{"compound": "Nb₂HfN₃", "space_group": "P6̄m2", "method": "BEEF-vdW", "calculated Eg [eV]": 0.00}
{"compound": "AuGeAs₂", "space_group": "C2/m", "method": "DFT (r2SCAN)", "mean atomic volume [Å³/atom]": 20.2}
{"compound": "AgCs₂As", "space_group": "Cmcm", "system": "+3% biaxial strain in the (001) plane", "method": "DFT (r2SCAN)", "longest Ag bond length in the first coordination shell [Å]": 2.550, "out-of-plane strain normal to (001) [%]": -2.577}
{"compound": "Mg3CdTeS3", "space_group": "R3m", "system": "+1% uniaxial strain along [11-20]", "method": "DFT (PBEsol)", "mean atomic volume [Å³/atom]": 25.5}
{"compound": "Cs2NaZnF6", "space_group": "Fm-3m", "method": "r2SCAN+SOC", "mean atomic volume [Å³/atom]": 16.5}
{"compound": "InRb₃P₂", "space_group": "Ibam", "system": "on the lattice of K3InP2", "method": "DFT (PBEsol)", "minimum optical phonon frequency ω_min at the Γ point (imaginary modes negative) [cm⁻¹]": 47.78}
{"compound": "Pt₂TiZrCa", "space_group": "I4̄m2", "method": "PET-OMAD-S (machine-learned potential)", "mean atomic volume [Å³/atom]": 21.2}
{"compound": "Ge3C", "space_group": "R3m", "system": "-0.75% uniaxial strain along [11-20]", "method": "DFT (r2SCAN)", "remark": "doubtful", "room-temperature resistivity [uOhm cm]": 60.9}
{"compound": "AlInPSb", "space_group": "P222₁", "method": "DFT (r2SCAN)", "mean atomic volume [Å³/atom]": 27.3}
{"compound": "Sc3ZnN", "space_group": "Pm-3m", "method": "PET-OMAD-S (machine-learned potential)", "remark": "without LO-TO splitting", "top zone-centre optical mode [cm⁻¹]": 494}
{"compound": "CuHf₂B₂", "space_group": "Cmmm", "method": "HSE12s", "calculated Eg [eV]": 0.00}
{"compound": "Al₂Ni₃Ca", "space_group": "P6/mmm", "system": "at 2 GPa", "method": "SevenNet-l3i5 (machine-learned potential)", "remark": "without LO-TO splitting", "top zone-centre optical mode [cm⁻¹]": 414}
{"compound": "LuFrSe₂", "space_group": "P6₃/mmc", "method": "HLE16", "ε∞ (isotropic average)": 4.427, "directionally averaged long-wavelength refractive index": 2.104, "optical anisotropy Δn (ne − no)": -0.114}
{"compound": "MoNbTa", "space_group": "Imma", "method": "optB86b-vdW", "calculated Eg [eV]": 0.00}
{"compound": "W3MoSe2Te6", "space_group": "P3m1", "system": "+2.4% uniaxial strain along [1-100]", "method": "rVV10", "minimum optical phonon frequency ω_min at the Γ point (imaginary modes negative) [cm⁻¹]": 14.41}
{"compound": "Y2C3N6", "space_group": "C2/m", "system": "+2.4% biaxial strain in the (001) plane", "method": "hybrid DFT (HSE06)", "mean atomic volume [Å³/atom]": 13.3}
{"compound": "Hg₃ZnS₄", "space_group": "R3m", "method": "DFT (PBEsol)", "minimum optical phonon frequency ω_min at the Γ point (imaginary modes negative) [cm⁻¹]": 21.73}
{"compound": "Cd₂RbCsP₂", "space_group": "P4mm", "system": "-1.6% biaxial strain in the (001) plane", "method": "PBEsol0+SOC", "mean atomic volume [Å³/atom]": 27.3}
{"compound": "Al₆PdCuSr₂", "space_group": "Amm2", "method": "PET-MAD-S 1.6 (machine-learned potential)", "modulus of rigidity (Hill average) [GPa]": 34.28, "Hill Young's modulus EH [GPa]": 87.58, "maximum phonon frequency at Γ (simulation cell) [cm⁻¹]": 293.9, "alloy formation enthalpy from the I4mm parent compounds SrPdAl₃ and SrCuAl₃ [meV per atom]": 0.974, "ν (Hill average)": 0.277, "isotropic aggregate VP [km s⁻¹]": 5.221}
{"compound": "2H-SnS₂", "space_group": "P3̄m1", "system": "+1.6% uniaxial strain along [11-20]", "method": "r2SCAN+D3(BJ)", "mean atomic volume [Å³/atom]": 23.1}
{"compound": "ZnPb₃Se₂Te₂", "space_group": "R3̄m", "method": "hybrid DFT (HSE06)", "calculated smallest valence-to-conduction band gap at the same k-point [eV]": 0.870}
{"compound": "GeCu₂O₄", "space_group": "C2/c", "system": "+1.2% uniaxial strain along [100]", "method": "DFT (PBEsol)", "mean atomic volume [Å³/atom]": 10.9}
{"compound": "InBiBa₂S₅", "space_group": "Cmc2₁", "method": "DFT (r2SCAN)", "lattice parameter along the a axis [Å]": 4.188, "unit cell dimension b [Å]": 18.48, "unit-cell edge length c [Å]": 12.91, "theoretical density [g/cc]": 5.044, "average nearest-neighbour interatomic distance [Å]": 2.693, "average distance from Ba to its 8 nearest neighbors [Å]": 3.303, "lab value": "a = 4.253, b = 18.252, c = 12.685 Å (293 K, diffraction, on the paper's own axes), density 5.118 g/cm³ (single crystal, 293 K, X-ray density, single-crystal X-ray diffraction)"}
{"compound": "Al₂Cu₂Pd₂TiZr", "space_group": "P4̄m2", "method": "DFT (PBEsol)", "remark": "without LO-TO splitting", "top zone-centre optical mode [cm⁻¹]": 299}